## ScGeSbSe<sub>4</sub> (space group No. 160), -0.8% biaxial strain in the (0001) plane
r2SCAN+rVV10 results
lattice parameter a: 3.870 angstrom
cell parameter along the c axis: 40.33 angstrom
D<sub>calc</sub>: 5.289 g cm⁻³
mean nearest-neighbour distance: 2.680 angstrom
minimum first-shell distance around Sb: 2.735 angstrom
longest Sb bond length in the first coordination shell: 3.055 angstrom

## InS (space group No. 58)
DFT-r2SCAN results
lattice parameter a: 4.703 angstrom
unit-cell parameter b: 10.67 angstrom
cell parameter along the c axis: 3.962 angstrom
D<sub>calc</sub>: 4.908 g cm⁻³
mean nearest-neighbour distance: 2.525 angstrom
minimum first-shell distance around In: 2.525 angstrom
expt.: a = 4.451, b = 10.65, c = 3.946 Å (orthorhombic, single crystal, 275 K, single-crystal X-ray diffraction, on the paper's own axes), density 5.18 g/cm³

## Ba2IrO4 (space group I4/mmm)
DFT-r2SCAN results
lattice parameter a: 4.023 angstrom
cell parameter along the c axis: 13.35 angstrom
D<sub>calc</sub>: 8.161 g cm⁻³
mean nearest-neighbour distance: 2.215 angstrom
minimum first-shell distance around O: 2.011 angstrom
longest O bond length in the first coordination shell: 2.071 angstrom
expt.: a = 4.03, c = 13.333 Å (K2NiF4-type layered perovskite, tetragonal)

## C<sub>4</sub>H<sub>5</sub>N<sub>3</sub>O<sub>5</sub> (space group No. 2), -3.6% biaxial strain in the (001) plane
r2SCAN+D3(BJ) results
lattice parameter a: 5.950 angstrom
unit-cell parameter b: 6.594 angstrom
cell parameter along the c axis: 8.580 angstrom
D<sub>calc</sub>: 1.865 g cm⁻³
mean nearest-neighbour distance: 1.138 angstrom
minimum first-shell distance around N: 1.033 angstrom
expt.: C4H5N3O5 (P-1): a = 6.302, b = 6.923, c = 8.233 Å (single crystal, 170 K, single-crystal X-ray diffraction, on the paper's own axes)

## BeTl<sub>2</sub>GeTe<sub>4</sub> (space group No. 121), I-42m order with 100% unlike pairs
DFT-r2SCAN results
lattice parameter a: 8.555 angstrom
cell parameter along the c axis: 6.670 angstrom
D<sub>calc</sub>: 6.809 g cm⁻³
mean nearest-neighbour distance: 2.729 angstrom

## Nb<sub>8</sub>Ru (space group No. 139)
DFT-r2SCAN results
lattice parameter a: 9.787 angstrom
cell parameter along the c axis: 3.268 angstrom
D<sub>calc</sub>: 8.958 g cm⁻³
mean nearest-neighbour distance: 2.795 angstrom

## In<sub>3</sub>GaAs<sub>3</sub>Sb (space group No. 8)
DFT-r2SCAN results
lattice parameter a: 14.39 angstrom
unit-cell parameter b: 4.321 angstrom
cell parameter along the c axis: 7.486 angstrom
D<sub>calc</sub>: 5.510 g cm⁻³
mean nearest-neighbour distance: 2.588 angstrom
lattice parameter β (conventional cell): 100.0 deg

## Zr<sub>2</sub>Te (space group No. 63), +1.5% biaxial strain in the (010) plane
DFT-r2SCAN results
lattice parameter a: 3.793 angstrom
unit-cell parameter b: 14.43 angstrom
cell parameter along the c axis: 5.002 angstrom
D<sub>calc</sub>: 7.526 g cm⁻³
mean nearest-neighbour distance: 3.017 angstrom
minimum first-shell distance around Zr: 2.992 angstrom

## SnGeSi<sub>7</sub>C<sub>3</sub> (space group No. 8)
DFT-r2SCAN results
lattice parameter a: 13.49 angstrom
unit-cell parameter b: 3.440 angstrom
cell parameter along the c axis: 8.400 angstrom
D<sub>calc</sub>: 3.734 g cm⁻³
mean nearest-neighbour distance: 2.052 angstrom
lattice parameter β (conventional cell): 104.7 deg

## Co<sub>2</sub>Sn<sub>3</sub> (space group No. 116)
DFT-PBEsol results
lattice parameter a: 6.029 angstrom
cell parameter along the c axis: 9.629 angstrom
D<sub>calc</sub>: 8.996 g cm⁻³
mean nearest-neighbour distance: 2.524 angstrom

## CrV<sub>2</sub>MoN<sub>4</sub> (space group No. 164), -1% biaxial strain in the (0001) plane
DFT-r2SCAN results
lattice parameter a: 2.728 angstrom
cell parameter along the c axis: 10.74 angstrom
D<sub>calc</sub>: 7.341 g cm⁻³
mean nearest-neighbour distance: 2.053 angstrom
minimum first-shell distance around V: 2.038 angstrom
longest V bond length in the first coordination shell: 2.039 angstrom

## Ti<sub>3</sub>MoC<sub>3</sub>N (space group No. 160)
DFT-r2SCAN results
lattice parameter a: 3.043 angstrom
cell parameter along the c axis: 29.91 angstrom
D<sub>calc</sub>: 6.013 g cm⁻³
mean nearest-neighbour distance: 2.144 angstrom
minimum first-shell distance around C: 2.122 angstrom
longest C bond length in the first coordination shell: 2.170 angstrom